Simulation summary

We ran PBE on the (11-20) surface of BAlAsSb (R3m) (5.8 Å film) and found that its work function φ is 4.93 eV.

We ran PBE0@PBE on a neutral selenium self-interstitial in trigonal selenium (supercell of 27 atoms) and found that its calculated width of the largest electronic gap close to EF is 2.006 eV and its calculated occupied-unoccupied gap is 2.006 eV. When undoped Se (hexagonal selenium, P3121) is measured, the band gap is 1.8 eV (quoted experimental value).

We ran PBEsol on a (100)-oriented Ge2NiPd surface (Pmn21, #31) (3.5-Å-thick slab) and found that its D(E) averaged from about 0.2 eV below to about 0.2 eV above EF is 0.650 states/eV per atom.

When Cd6S3SeTe2 (P3m1, #156) is calculated with PBEsol, the lattice parameter along the a axis is 4.295 angstrom and the c is 21.18 angstrom.

We ran PBEsol on lanthanum yttrium oxide (C2/m, #12) and found that its cell volume per atom is 14.7 Å3/atom.

When phosphorus substituting for sulfur (next to 3 W) in S2Se2VW (P3m1, #156) (site fraction 1/8) is calculated with r2SCAN+D3(BJ), the substitution energy E_sub is 1.83 eV.

When palladium substituting for nickel in FeNi (R-3m, #166) (site fraction 1/16) is calculated with r²SCAN (remark: doubtful: it includes the strain energy of another functional's geometry), the substitution energy E_sub is 0.05 eV.

When a (10-10)-oriented CuScSi surface (P-62m, #189) (5.5-Å-thick slab) is calculated with PBEsol, the surface energy per unit area is 2.08 J/m2.

When neutral antisite arsenic on the rhodium sublattice in AsRh2 (Fm-3m, #225) (supercell of 24 atoms) is calculated with r²SCAN, the average nearest-neighbor outward relaxation at the defect site is 0.132 angstrom and the maximum atomic displacement in the host lattice is 0.132 angstrom.

When Ge3N8Zr3 (C2, #5) is calculated with PBE, the calculated Eg is 1.66 eV.

We ran PBE on a (100)-oriented tetragonal germanium arsenide surface (5.6-Å-thick slab) and found that its D(E) averaged from about 0.2 eV below to about 0.2 eV above EF is 0.537 states/eV per atom.

We ran PBEsol on ordered SnSe1.75S0.25 (P1, #1) and found that its heat of formation is -0.27 eV/atom.

When Re substituting for W in WSBr (F-43m) (1 in 8) is calculated with PBE, the lattice parameter along the a axis is 10.08 angstrom, the average distance from the dopant site to its 3 nearest neighbors is 2.344 angstrom and the change in average atomic volume is 0.597 %.

We ran HSE06@PBE on Al3Ga2InN6 (Cm, #8) and found that its calculated Eg is 3.19 eV.

When Cu3Ni2 (C2/m, #12) is calculated with PBEsol, the heat of formation is 0.02 eV/atom.

We ran MACE-MPA-0+D3(BJ) (machine-learned potential) on monoclinic lithium zirconate (C2/c, #15) and found that its heat of formation is -2.92 eV/atom. In experiments on it, the formation enthalpy is -1757.3 kJ/mol (298 K).

We ran PBEsol on Cd substituting for In in In (Im-3m) (1 in 32) and found that its lattice parameter along the a axis is 3.720 angstrom, its average distance from the dopant site to its 8 nearest neighbors is 3.169 angstrom and its change in average atomic volume is -0.379 %.

When AlSbSe3 (P3m1, #156) is calculated with PBE+D3(BJ) (remark: doubtful), the average electronic part of the relative permittivity is 11.35 and the directionally averaged long-wavelength refractive index is 3.370.

We ran WC on a (100)-oriented O4TiW surface (I-4m2, #119) (5.8-Å-thick slab) and found that its D(E) averaged from about 0.2 eV below to about 0.2 eV above EF is 0.451 states/eV per atom.

We ran PBE on the (001) facet of iridarsenite (iridium diarsenide) (11.4-Å-thick slab) and found that its work function φ is 4.70 eV.

When PdAg3 (I4/mmm) is calculated with r²SCAN, the cell volume per atom is 16.6 Å3/atom.

We ran GFN1-xTB (tight binding) on a neutral Pd vacancy in Pd (Fm-3m) (27-atom cell, from the pure elements) and found that its energy of formation is 0.86 eV. Measurements on Pd (fcc, Fm-3m) find a vacancy formation energy of 1.85 eV.

We ran HSE06 on INbSe8Ta (I422, #97) (remark: doubtful: it includes the strain energy of another functional's geometry) and found that its excess enthalpy over a mechanical mixture of I422 Ta2Se8I and I422 Nb2Se8I is 0.174 meV atom⁻¹.

When O substituting for F (1-fold site) in SnF4 (I4/mmm) (under +0.8% of biaxial strain in the (001) plane, 25% O) is calculated with LDA, the net μ_spin per cell is 1 μB.